Computed values

At the GGA-PBE level, B2 RuNb in Pm-3m, cubic shows a volume of 15.9 Å3/atom. As measured, it has a volume of 16.14 Å³/atom (diffraction). At the GGA-PBE level, Sc2CdS4 in I-4, tetragonal shows a conduction-band effective mass of 0.81 m₀. At the DFT-LDA level, L10 NiPt in P4/mmm (no spin) (remark: doubtful: it includes the strain energy of another functional's geometry) shows a total energy relative to the FM-initialised calculation of -6.64 meV per Ni atom. At the r²SCAN level, niobium phosphide (NbP) in P-6m2, hexagonal (remark: doubtful: it includes the strain energy of another functional's geometry) shows a ΔE relative to I41md of 5.98 meV per atom. At the GGA-PBE level, Ta2C in R-3m shows a lowest optical phonon frequency at Γ (imaginary shown as negative) of 130.3 cm⁻¹. According to GGA-PBE, rutile (titania) (pressure: 4.5 GPa) has a total (electronic + ionic) dielectric constant of 695.5. In the lab, TiO2 (rutile, P42/mnm) at ambient pressure shows a static permittivity of 100 (static). At the HSE06@PBE level, GaAlO3 in R3c, rhombohedral shows a calculated band gap of 5.69 eV. Measurements on GaAlO3 (alloy, R-3c) find a band gap of 6.45 eV (film, XPS energy-loss onset). According to HSE06@PBE, SnMgO2 in P4/nmm, tetragonal has a calculated band gap of 2.78 eV. At the GGA-PBE level, Fe2KS6 in Fd-3m, cubic (pressure: 8 GPa) (remark: not the ground state) shows a lattice constant a of 10.89 Å, a crystal density of 3.532 g/cm³, a mean NN distance of 2.298 Å, a minimum first-shell coordination distance d_min of Fe of 2.211 Å, a first-shell Fe bond distance (max.) of 2.211 Å and a volume strain εV of -13.58 %. According to DFT-LDA, B2 cobalt aluminide in Pm-3m, cubic (pressure: 15 GPa) has a volume of 10.3 Å3/atom. At the MACE-MPA-0+D3(BJ) (machine-learned potential) level, In2GaAlO6 in P-6m2 shows a bulk elastic modulus of 176 GPa. According to GGA-PBEsol, Zn3S2Te in P3m1 (remark: doubtful: it includes the strain energy of another functional's geometry) has a ΔEf of -0.62 eV per atom. According to GGA-PBE, ZnS2 in Pa-3 has a calculated lowest direct band-gap energy E_dir of 1.768 eV. At the r²SCAN level, ZrHfSiGe in Pm, monoclinic (+2% biaxial strain parallel to (001), zero out-of-plane strain) shows a mean NN distance of 2.659 Å, a minimum first-shell coordination distance d_min of Zr of 2.749 Å and a first-shell Zr bond distance (max.) of 3.102 Å. According to PBE0@PBE, a two-dimensional (2D) nanosheet of tungsten disulphide (WS2) (uniaxially strained by +4.5% along a shortest lattice vector, transverse dimensions unchanged) has a calculated lowest direct band-gap energy E_dir of 2.627 eV. At the GGA-PBE level, half-Heusler PtHfGe in F-43m, cubic shows a volume of 19.6 Å3/atom. At the vdW-DF-cx level, FeLaSi in P4/nmm, tetragonal shows a density of states N(E) averaged over approximately EF ± 0.2 eV of 0.921 states/eV per atom. At the r²SCAN level, a sheet of MoReSe4 (-1.6% uniaxial strain in its plane, at right angles to a shortest lattice vector) shows an E_vac − EF of 4.41 eV. At the GFN1-xTB (tight binding) level, 6H-silicon carbide in P6_3mc, hexagonal ((0001)-plane biaxial strain: +1.5%) shows a conduction-band effective mass of 0.61 m₀. Experimentally, unstrained SiC (6H, P63mc) has an electron mass of 0.61 m_e. According to EAM (force field), AlCuAgCo in I-4m2, tetragonal has a bulk elastic modulus of 128 GPa. According to GGA-PBEsol, MnFe2Pt4Ni5 in Pmm2 (+3% uniaxial strain along [100]) has a lattice constant a of 3.773 Å, a b lattice parameter of 3.646 Å, a cell parameter along the c axis of 10.94 Å, a crystal density of 13.69 g/cm³, a mean NN distance of 2.528 Å and a minimum first-shell coordination distance d_min of Ni of 2.414 Å. According to GGA-PBE, B2 ZnMn in Pm-3m, cubic ((001)-plane biaxial strain: +1.6%) has a volume of 13.8 Å3/atom. When unstrained ZnMn (Pm-3m) is measured, the volume is 14.47 Å³/atom (diffraction). At the GGA-PBE level, Ta3SbSe16I2 in F222 shows a calculated band gap of 0.00 eV. According to AM05, Ni4AgCuBi2 in Pm (on the lattice of Ni4AgCuSn2) has a calculated band gap of 0.00 eV. At the GGA-PBE level, PtMnF6 in R-3, rhombohedral (remark: not the ground state) shows an elastic stiffness coefficient c44 of 34.18 GPa and a maximum local spin moment of 3.898 μB. At the vdW-DF level, CaF2 in Pnma shows a lowest optical phonon frequency at Γ (imaginary shown as negative) of 86.43 cm⁻¹. According to HSE06@PBE, NbTaAl2O8 in Pnc2, orthorhombic ((100)-plane biaxial strain: -0.75%) has a calculated band gap of 4.95 eV. According to SevenNet-0+D3(BJ) (machine-learned potential), chromium difluoride (CrF2) in P2_1/c, monoclinic (uniaxially strained by +0.75% along [100]) (remark: doubtful: it relaxed to a cell whose proportions differ from the given one's by over 8%) has an E(ε) − E(0) of 0.037 meV per atom and a σ (uniaxial, tension positive) of 0.145 GPa. According to MACE-MPA-0 (machine-learned potential), cobalt(II) telluride (CoTe) in Cmcm, orthorhombic has a ΔEf of -0.08 eV per atom. Experimentally, CoTe (NiAs type, P63/mmc) has a formation enthalpy of -37.6 kJ/mol (298 K). According to r2SCAN+rVV10, ZrO2 in Pca21 (-0.8% uniaxial strain along [001]) has a mh* (harmonic average over directions) of 1.936 m₀, an E(ε) − E(0) of 0.793 meV per atom and a σ (uniaxial, tension positive) of -2.483 GPa. At the GGA-PBE level, BiNbO4 in P-4m2 shows a conduction-band effective mass of 0.69 m₀. At the PW91 level, CoO in P42/mmc (remark: doubtful) shows a magnetic moment per atom of 0.21 μB/atom.